K3As (P63/mmc, hexagonal) / HSE06 hybrid DFT / calculated least direct gap: 0.79 eV
CsInSn2Br6 (Pmc21, orthorhombic) / HSE06 hybrid DFT / calculated least direct gap: 1.91 eV
PdRhTe2I2 (C2/m) / HSE06 hybrid DFT / calculated least direct gap: 0.66 eV
Mn3O4 (Pbcm) / r²SCAN+U / calculated least direct gap: 1.30 eV
BiGeTaO6 (Cc) / r²SCAN+rVV10 / calculated least direct gap: 3.48 eV
Be4SiN4 (Cmcm) / DFT (PBE) / calculated least direct gap: 4.50 eV
AlSI (P2/c, monoclinic) / HSE06 hybrid DFT / calculated least direct gap: 4.51 eV
BeGeN2 (Pmc21) / r2SCAN meta-GGA / calculated least direct gap: 3.91 eV [experiment: band gap = 4.9 eV (powder, diffuse reflectance)]
HgP2N4 (I-4, tetragonal) / HSE06 hybrid DFT / calculated least direct gap: 4.41 eV
Tl4Hg3O4 (P2/m, monoclinic) / HSE06 hybrid DFT / calculated least direct gap: 1.64 eV
HBO2 (Cc, monoclinic) / PBE0 / calculated least direct gap: 9.85 eV / density: 2.60 g/cm³ / energy above competing phases: 78 meV/atom [experiment: HBO2 (I, cubic, P-43n): density = 2.486 g/cm³]
Ga3VO7 (R3m) / HSE06 hybrid DFT / calculated least direct gap: 5.01 eV
NaNi2ScO6 (P21/m) / DFT (PBE) / calculated least direct gap: 0.33 eV
KRaGaTe5 (I4/mcm, tetragonal) / HSE06 hybrid DFT / calculated least direct gap: 1.04 eV
CsNa2BP2 (R-3m, rhombohedral) / HSE06 hybrid DFT / calculated least direct gap: 2.36 eV
Y2HgSe4 (Fd-3m, cubic) / r²SCAN+rVV10 / calculated least direct gap: 0.22 eV